Crystal & Space group & Case & Theory & Remark & Result & observed \\
\hline
TaW4Ge3Si7 & Cm & - & PET-OMat-S (machine-learned potential) & - & formation energy per atom -0.21 eV/atom & - \\
tungsten molybdenum nitride WMoN2 & Pmm2 & -3% (100) biaxial strain & r²SCAN & - & V/N 9.8 A^3/atom & - \\
sodium silicide & C2/c & +1.6% (001) biaxial strain & PBEsol & - & maximum first-shell Si–neighbour separation r_max 2.481 Å; lattice strain perpendicular to the (001) planes -1.308 % & - \\
TaW & I41/amd & - & LDA & doubtful: it includes the strain energy of another functional's geometry & ΔE vs. Cmmm order 0.886 meV per atom & - \\
GeSiS4 & I-4 & - & HSE06@PBE & - & calculated Eg 3.42 eV & - \\
InBSb2 & R3m & - & optB88-vdW & - & bulk modulus 48 GPa & - \\
Co-Mn compound CoMn & R-3m & under +1.2% shear between [11-20] and [0001] & LDA (VWN) & doubtful & largest single-site spin moment (m_max) 0.000 μ_B & - \\
GaAl2As2Sb & P3m1 & - & PBEsol & - & c44 30.76 GPa; ν_VRH 0.266; estimated Vickers hardness (empirical correlation) 5.252 GPa; longitudinal acoustic velocity (polycrystalline average) 4.974 km/s; transverse elastic wave velocity in the polycrystal 2.811 km/s; Debye temperature from elastic constants 318.9 K & - \\
yttrium palladium antimonide YPdSb & F-43m & in the YNiSb lattice & HSE06 & - & calculated smallest direct gap 1.595 eV & - \\
θ-CuGa2 & - & -0.75% (001) biaxial strain & MACE-MPA-0 (machine-learned potential) & - & V/N 15.6 A^3/atom & unstrained CuGa2 (P4/mmm): volume = 15.59 Å³/atom (diffraction) \\
scandium aluminum phosphide ScAlP2 & P3m1 & - & PBE & - & V/N 23.5 A^3/atom & - \\
Ba2HfPbO6 & P4/mmm & - & PET-OMAD-S (machine-learned potential) & - & V/N 15.0 A^3/atom & - \\
K6O2BrI & P4/mmm & - & SevenNet-0 (machine-learned potential) & - & V/N 30.2 A^3/atom & - \\
Hf3Ta2WN6 & P-6 & +3.6% uniaxial strain along [1-100] & MACE-MPA-0 (machine-learned potential) & - & strain energy per atom 7.596 meV per atom; uniaxial stress (+ tensile, − compressive) 5.812 GPa & - \\
Fe-Pt-Ni compound Fe3Pt2Ni3 & Pmmm & +1% (010) biaxial strain & PBEsol & - & net magnetization 1.40 Bohr magnetons per atom & - \\
tantalum cobalt sulfide Ta9Co2S6 & P-62m & +1.5% (0001) biaxial strain & SevenNet-0 (machine-learned potential) & - & V/N 18.2 A^3/atom & - \\
InGaSe2 & I222 & - & RPBE & - & formation energy per atom -0.51 eV/atom & - \\
silver gallium telluride & R3m & - & rev-vdW-DF2 & - & D(E) averaged from about 0.2 eV below to about 0.2 eV above EF 0.587 states/eV per atom; mean magnitude of the group velocity on the Fermi surface 6.238 10⁵ m/s & - \\
GeSi5 & P2/m & at 3 gigapascals & PBEsol & without LO-TO splitting & ω_max(Γ) 519 cm^-1 & - \\
trigonal Te & P3121 & +1% biaxial strain in the (0001) plane & PBE & - & lowest zone-centre optic mode frequency (negative when imaginary) 82.08 cm^-1 & - \\
SiO2 & P213 & +2.4% uniaxial strain along [110] & PBE+D3 & - & calculated smallest direct gap 6.165 eV & unstrained SiO2 (P42/mnm): optical gap = 8.75 eV (single crystal, 290 K, optical absorption threshold) \\
Mn-Co-Pt-Ni compound MnCoPt3Ni3 & P-4m2 & - & LDA & - & net magnetization 0.00 Bohr magnetons per atom & - \\
RbYV2O6 & P4/mmm & - & PBE & - & formation energy per atom -2.51 eV/atom & - \\
palladium indium antimonide Pd2InSb & Pmma & -1% (010) biaxial strain & PBE & - & D(E) averaged from about 0.2 eV below to about 0.2 eV above EF 0.430 states/eV per atom; strain energy per atom 1.593 meV per atom; average in-plane normal stress (+ tensile, − compressive) -1.213 GPa & - \\
V-Sn compound VSn2 & P6_222 & - & MACE-MPA-0 (machine-learned potential) & - & formation energy per atom 0.20 eV/atom & - \\
γ-titanium monohydride & P4_2/mmc & -1.5% (001) biaxial strain & PET-OMAD-S (machine-learned potential) & - & V/N 9.7 A^3/atom & - \\
Pb2Si4As3P3 & - & isolated sheet, in the Si4Ge2As3P3 lattice & PBE & - & mean nearest-neighbour (NN) spacing 2.358 Å; thickness d from the bottommost to the topmost atom 5.289 Å; average distance from the Pb site to its 4 nearest neighbors 2.616 Å & - \\
Ge2Si3C3Sn2 & R3m & - & rev-vdW-DF2 & - & D(E) averaged from about 0.2 eV below to about 0.2 eV above EF 0.154 states/eV per atom & - \\
hafnium tungsten oxide HfWO5 & Pmn2_1 & uniaxial [001] strain of -1% & PBE & - & strain energy per atom 0.939 meV per atom; uniaxial stress (+ tensile, − compressive) -1.914 GPa & - \\
strontium titanium tin oxide Sr2TiSnO6 & P4/mmm & at 2 gigapascals & r²SCAN & - & lattice parameter a 5.618 Å; lattice constant c 3.988 Å; volumetric mass density 5.777 g/cm³; mean nearest-neighbour (NN) spacing 2.130 Å; shortest Sn–X distance (X in the first shell) 1.994 Å; maximum first-shell Sn–neighbour separation r_max 2.033 Å & - \\
Ba2TiNbO6 & P4/mmm & -2% biaxial strain in the (001) plane & optB88-vdW & - & D(E) averaged from about 0.2 eV below to about 0.2 eV above EF 0.208 states/eV per atom; strain energy per atom 13.46 meV per atom; average in-plane normal stress (+ tensile, − compressive) -7.876 GPa & - \\
Cd5Se2Te3 & Cm & - & PBE & - & lattice parameter a 15.13 Å; lattice parameter b 4.568 Å; lattice constant c 11.17 Å; volumetric mass density 5.460 g/cm³; mean nearest-neighbour (NN) spacing 2.742 Å; conventional unit cell angle β 119.7 deg & - \\